Simulation summary

δ-molybdenum mononitride (space group #186)
functional: revPBE+D3
bulk modulus B0: 362 GPa
lab value: bulk modulus = 335 GPa (hexagonal delta, powder, synchrotron XRD in diamond-anvil cell)

half-Heusler GdPdBi
functional: RPBE
bulk modulus B0: 67 GPa

hematite (diiron trioxide)
functional: r2SCAN+U, Reuss's bound at 300 K
bulk modulus B0: 207 GPa
lab value: bulk modulus = 207 GPa (hematite, 298 K, adiabatic, polycrystalline average)

BaMn2P2 (space group #139)
functional: rVV10
bulk modulus B0: 86 GPa

Ba2YCu3O7 (yttrium barium cuprate) (space group #47)
functional: PBEsol, Reuss's bound, as under hydrostatic pressure
bulk modulus B0: 128 GPa
lab value: bulk modulus = 114.8 GPa (single crystal, high-pressure X-ray diffraction)

Al (aluminium) (space group #225)
functional: OFR2
bulk modulus B0: 90 GPa
lab value: bulk modulus = 72.2 GPa (300 K)

chalcopyrite cadmium germanium diarsenide
functional: optB86b-vdW
bulk modulus B0: 56 GPa
lab value: bulk modulus = 69.7 GPa

Na3Li(SO4)2·6H2O (space group #161)
functional: r2SCAN+D4
bulk modulus B0: 36 GPa

GdFe3(BO3)4 (gadolinium ferroborate) (space group #155)
functional: HSEsol, Reuss's bound, as under hydrostatic pressure
bulk modulus B0: 183 GPa

siderite (iron(II) carbonate)
functional: revPBE+D3, under hydrostatic pressure
remark: D3 may have made this false
bulk modulus B0: 109 GPa
lab value: bulk modulus = 117 GPa (siderite, 300 K)

rock-salt LaTe (space group Fm-3m)
functional: GGA-PBEsol
bulk modulus B0: 62 GPa
lab value: bulk modulus = 60.6 GPa

tetragonal TlInSe2 (space group I4/mcm)
functional: AM05, Reuss's bound, as under hydrostatic pressure
bulk modulus B0: 24 GPa

β-HfB2O5
functional: BLYP
bulk modulus B0: 209 GPa
lab value: bulk modulus = 223 GPa (single crystal, synchrotron single-crystal X-ray diffraction in a diamond anvil cell)

pyrite-type nickel disulphide (space group #205)
functional: B3LYP
bulk modulus B0: 77 GPa
lab value: bulk modulus = 109 GPa (vaesite, isothermal, linear P-V fit to 4 GPa, static compression)

PbAlO(BO3) (space group Pnma)
functional: r2SCAN0
bulk modulus B0: 94 GPa

rhodochrosite (manganous carbonate)
functional: LAK, Reuss's bound, as under hydrostatic pressure
bulk modulus B0: 108 GPa
lab value: bulk modulus = 107 GPa

Ti3GeC2 (space group #194), based on the r2SCAN crystal structure
functional: RPA
bulk modulus B0: 184 GPa
lab value: bulk modulus = 197 GPa (powder, diamond-anvil X-ray diffraction)

cyanospinel potassium cadmium cyanide
functional: GGA-PBEsol
bulk modulus B0: 16 GPa

Ca4LaO(BO3)3 (lanthanum calcium oxoborate) (space group #8)
functional: r2SCAN0
bulk modulus B0: 106 GPa

skutterudite cobalt triarsenide (space group #204)
functional: r2SCAN+D4
bulk modulus B0: 128 GPa
lab value: bulk modulus = 101 GPa (skutterudite)

BiMn2O5 (space group Pbam)
functional: rVV10
bulk modulus B0: 146 GPa
lab value: bulk modulus = 138 GPa (synchrotron powder XRD in diamond anvil cell)

θ-copper dialuminide
functional: SCAN
bulk modulus B0: 117 GPa
lab value: bulk modulus = 117 GPa (powder, equation of state fit)

MnWO4 (space group P2/c)
functional: optB88-vdW, under hydrostatic pressure
bulk modulus B0: 129 GPa
lab value: bulk modulus = 131 GPa (single crystal, high-pressure single-crystal diffraction of Macavei and Schulz)

HT-lithium cobalt dioxide
functional: BLYP
bulk modulus B0: 138 GPa
lab value: bulk modulus = 149.2 GPa